Computed values

Hf₂MoO₅ in P1̄ by r2SCAN → volume per atom 12 Å³/atom
Sc3InSe4 in C2/m by r2SCAN+rVV10 → volume per atom 24 Å³/atom
Be₂Te₃Zn in Cc by r2SCAN+rVV10 → volume per atom 24 Å³/atom
BiTa₂V in P4/nmm by r2SCAN+rVV10 → volume per atom 20 Å³/atom
AuCaO₂ in Pmmm, no spin by r2SCAN → volume per atom 15 Å³/atom
Co₄Fe in I4/m by r2SCAN → volume per atom 11 Å³/atom
GaNbO₅Sb in C2/c by r2SCAN+rVV10 → volume per atom 13 Å³/atom
Bi₅Ca₃LaMn in Pmm2 by r2SCAN → volume per atom 32 Å³/atom
InVTe3 in R-3m by r2SCAN+rVV10 → volume per atom 32 Å³/atom
AsCdNa in P4/nmm by r2SCAN → volume per atom 24 Å³/atom [experiment: AsCdNa (Pnma): volume 22.71 Å³/atom (diffraction)]
Mn2Au3 in I4/mmm by r2SCAN → volume per atom 17 Å³/atom
Cu₃Zr in Cmcm, no spin by r2SCAN → volume per atom 14 Å³/atom
AgBaCuSe₄Si in I4̄ by r2SCAN+rVV10 → volume per atom 25 Å³/atom
Ca2Ga2TaN5 in Cmc21, no spin by r2SCAN → volume per atom 14 Å³/atom
Fe₃N₄Ti in I4̄2m by PBEsol → volume per atom 10 Å³/atom
PdTe (palladium monotelluride) in R3m by r2SCAN → volume per atom 23 Å³/atom [experiment: PdTe (P63/mmc): volume 21.17 Å³/atom (diffraction)]
CoNi₂P in Pnma by r2SCAN+rVV10 → volume per atom 11 Å³/atom
Cr2CAs in R-3m by r2SCAN → volume per atom 12 Å³/atom
V5CrGa3N3 in P3m1 by r2SCAN → volume per atom 12 Å³/atom
ZnFeO2 in Pna21 by r2SCAN+U → volume per atom 12 Å³/atom
InMg₄PSe₄ in Pmn2₁ by r2SCAN+rVV10 → volume per atom 26 Å³/atom
CdAl3Sb5 in P21 by r2SCAN → volume per atom 32 Å³/atom
FeNi₂O₆Sb in R3 by r2SCAN+U → volume per atom 10 Å³/atom
O₅SbThY₃ in Imm2 by r2SCAN → volume per atom 18 Å³/atom
AlCa₂O₆V in I4₁/a by r2SCAN → volume per atom 12 Å³/atom
Ru2B3 in P63/mmc by r2SCAN → volume per atom 9 Å³/atom [experiment: volume 9.36 Å³/atom (diffraction)]
AlO₆SbSi in P321 by r2SCAN+rVV10 → volume per atom 9 Å³/atom
Na₂O₆RuSb in R3̄ by r2SCAN → volume per atom 13 Å³/atom
GaMoN₅Zr₂ in P1 by r2SCAN → volume per atom 12 Å³/atom
CrCuMgSnVZn in Cmcm by r2SCAN → volume per atom 16 Å³/atom
AlCuLa₂O₆ in R3̄ by r2SCAN+U → volume per atom 11 Å³/atom
Ga₄Li₁₁Rh in P4̄3m by r2SCAN → volume per atom 15 Å³/atom